Simulation summary

When CdAuKS₂ (P2/c, #13) (+1% uniaxial strain along [100]) is calculated with PET-OMat-S+D3(BJ) (machine-learned potential), the E_strain is 0.184 meV atom⁻¹ and the uniaxial tensile stress (negative in compression) is 0.235 GPa.
We ran PBEsol on Zn₃Cd₄S₆Se (R3m, #160) and found that its E_form is -0.65 eV atom⁻¹.
When CdN₄H₈Cl₂ (C2/m, #12) is calculated with r2SCAN, the threshold energy for strong absorption (10 per micrometer) is 5.698 eV, the reflectance (589 nm) is 7.579 %, the optical constant n at 589 nm is 1.760, the k at 589 nm is 0.000, the optical constant n at 193 nm is 2.229 and the k at 193 nm is 0.353.
We ran GW (G0W0@r²SCAN) on cubic K₂TeBr₆ (-1% uniaxial strain along [001]) and found that its calculated E_gap is 3.44 eV. In experiments on unstrained K2TeBr6 (P21/c), the optical gap is 2.17 eV (optical).
We ran optB88-vdW on Ta2O5 (Cmmm) (+1.8% shear strain between [001] and [100]) and found that its calculated direct band gap is 2.846 eV. Experimentally, unstrained Ta2O5 (Amm2) has a band gap of 4.0 eV (powder, diffuse reflectance).
When Sn₄Cu₄La₃ (I-43m, #217) is calculated with PBEsol, the reflectance (589 nm) is 60.32 %, the optical constant n at 589 nm is 2.679, the k at 589 nm is 3.670, the optical constant n at 193 nm is 0.932 and the k at 193 nm is 1.958.
We ran optB88-vdW on Sn₄Ag₂Pd (C2/m, #12) (remark: doubtful: it includes the strain energy of another functional's geometry) and found that its E_form is -0.12 eV atom⁻¹.
We ran PET-OMat-S+D3(BJ) (machine-learned potential) on C₂H₄N₂S₂ (P2₁/c, #14) (remark: without LO-TO splitting) and found that its highest phonon wavenumber at q = 0 (without LO–TO splitting) is 3064 1/cm.